Calculated properties

MoSSe [P3m1, No. 156], (0001) in-plane biaxial strain of -1.5% | PBE+D3(BJ) | calculated band gap: 0.56 eV [experiment: MoSSe (P3m1): optical gap = 1.78 eV (film, 1 layer, 0 K, photoluminescence of the neutral exciton)]
manganese monosulfide [Cmc2<sub>1</sub>, No. 36] | DFT-LDA | largest spin moment on one atom: 3.596 μB [experiment: MnS (α, Fm-3m): ordered moment = 5 μB (for Mn, 4.2 K)]
GaSnTe<sub>2</sub> [P4/mmm, No. 123] | DFT (r2SCAN) (remark: without LO-TO splitting) | highest zone-center phonon: 86 cm-1
LiH [Fm-3m], -3.6% biaxial strain in the (111) plane | DFT (PBE) | calculated smallest direct gap: 2.924 eV